Calculated properties

Within r²SCAN, cubic Fe₃Sb (Pm-3m, cubic) is found to have a formation enthalpy of 0.10 eV per atom. tetragonal U₂PtC₂ (I4/mmm, tetragonal) was studied in r²SCAN, where its formation enthalpy equals -0.49 eV per atom. Within r2SCAN+U fit to orders, CoCrO(AsO4) (C2/c) (transition: Néel) is found to have a mean-field Néel temperature T_N from energy mapping of 76 K, a Curie-Weiss temperature from energy mapping of -14 K, a magnon bandwidth from energy mapping of 20 meV and a spin-wave velocity (total-energy mapping) of 3.1 km s⁻¹. monoclinic LiMnO₂ was studied in r²SCAN, where its formation enthalpy equals -2.19 eV per atom. In experiments on LiMnO2 (Pmmn), the formation enthalpy is -839.4 kJ/mol (powder, 300 K). Within r2SCAN+U, cubic Ba₂CrTcO₆ (Fm-3m, cubic) is found to have a density of 6.82 g cm⁻³, a decomposition energy (negative if stable) of 3 meV/atom and a total DOS at the Fermi energy of 0.37 per eV per atom. Within r2SCAN+U, Rh2O3(II)-type Cr₂O₃ is found to have a maximum on-site magnetic moment of 2.38 μ_B, a net magnetization of 0.00 T and an energetic preference for ferromagnetism over the lowest-lying alternative ordering of -19 meV per magnetic atom. Measurements on Cr2O3 (R-3c) find an ordered moment of 2.48 μB (for Cr, spherical neutron polarimetry). YbZrO3 (Pnma) was studied in r²SCAN, where its calculated band-gap energy equals 0.57 eV. Na2CaC4 (P-4m2) was studied in r²SCAN, where its net spin moment equals 0.00 Bohr magnetons per atom. Li5PO (C2/m) was studied in r2SCAN+rVV10, where its density equals 1.68 g cm⁻³, its decomposition energy (negative if stable) equals 35 meV/atom and its cohesive energy equals 3.35 eV per atom. Within r²SCAN, tetragonal Ni₃Zn (I4/mmm, tetragonal) is found to have a density of 9.09 g cm⁻³, a decomposition energy (negative if stable) of 20 meV/atom, a cohesive energy of 3.96 eV per atom and a total DOS at the Fermi energy of 0.78 per eV per atom. Within r²SCAN, CaNi2RhB2 (P6/mmm) is found to have an atomic volume of 11.6 Å³/atom. cubic ScWF₆ (Fm-3m, cubic) was studied in r²SCAN, where its net spin moment equals 0.00 Bohr magnetons per atom. Within GGA-PBE, CsFeSiO4 (F-43m) is found to have a net spin moment of 0.00 Bohr magnetons per atom. tetragonal CaPt₃B (P4mm, tetragonal) was studied in r²SCAN, where its atomic volume equals 15.7 Å³/atom. Within LDA, orthorhombic YBiSe₃ (Pnma, orthorhombic) is found to have an atomic volume of 24.8 Å³/atom. cubic MgIrPdIn (F-43m, cubic) was studied in GGA-PBE, where its atomic volume equals 16.6 Å³/atom.